Task: estimate the r2SCAN result for Li3NbS4 [P-43m].
Answer: heat of formation -1.3 eV/atom

Q: What does r²SCAN+rVV10 give for Hg3I2Br [I4/mmm]?
A: The total magnetic moment per atom is 0.0 μB per atom.

Task: estimate the HSE06 result for CsTaB6O12 [R-3c].
Answer: calculated E_g 6.5 eV

Task: estimate the r²SCAN+rVV10 with independent particles and HSE06's gap, where absorption reaches 1 per μm result for TeI [C2/m] (remark: 0.33 eV above the gap).
Answer: optical absorption edge taken at α = 1 μm⁻¹ 1.20 eV

Q: What does r2SCAN give for BiSbSeS2 [R3m]?
A: The high-frequency relative permittivity is 14.88.

Q: What does PBEsol, quasi-harmonic to first order give for La3Th5P8 [C2/m]?
A: The PBEsol mean coefficient of linear thermal expansion (CLTE) between 300 and 1000 K is 7.2 ppm/K, the direction-averaged linear CTE at 300 K from PBEsol is 6.7 ppm/K, the Grüneisen γ (PBEsol, 300 K) is 1.34 and the PBEsol thermal pressure coefficient at 300 K is 2.08 MPa/K.

Q: What does r²SCAN+rVV10 give for NaMn2SbSe [I4mm]?
A: The heat of formation is -0.6 eV/atom.

Q: What does r2SCAN give for RePdAl2 [Fm-3m]?
A: The heat of formation is -0.5 eV/atom.

Q: What does r2SCAN give for Ni3Zn [Pm-3m]?
A: The total magnetic moment per atom is 0.4 μB per atom.

As measured, KCuTe (P63/mmc) has a volume of 28.57 Å³/atom (diffraction).
Q: What does r2SCAN give for KCuTe [P63/mmc]?
A: The mean atomic volume is 29 Å^3/atom.

Q: What does r2SCAN give for Ca3Pt [Cmcm] (wavelength: 633, thickness: 10)?
A: The chroma C* is 10, the solar absorptance of a flat surface is 38 %, the daylight transmittance at a film thickness of 10 nm is 44 %, the hyperbolic window width ΔE is 0.00 eV, the reflectance contrast between polarisations at 633 nm is 19 points and the mean absorption cross section per unit volume of a small sphere in water at wavelengths from 400 to 700 nm is 44.2 μm² per μm³.

When ZnSiP2 (chalcopyrite, I-42d) is measured, the band gap is 2.17 eV.
Task: estimate the HSE06 result for ZnSiP2 [P-4m2].
Answer: calculated E_g 1.5 eV

Q: What does r²SCAN+rVV10 give for Pb2HgO2Cl2 [C2/m]?
A: The ρ is 7.92 g/cm3, the energy relative to competing phases is -50 meV atom⁻¹ and the crystal binding energy relative to isolated atoms is 3.39 eV/atom.

Q: What does r2SCAN give for Sc3FeC4 [Immm]?
A: The absolute DOS spin polarization at E_F is 0.0 %.

Task: estimate the PBEsol with the coupling to phonons result for Cr3Si-type Nb3Pt.
Answer: electronic heat capacity coefficient γ_el 33.13 mJ/(mol K²)

Task: estimate the r2SCAN result for BaY2O4 [Pnma].
Answer: calculated smallest direct band-gap energy E_g,dir 3.86 eV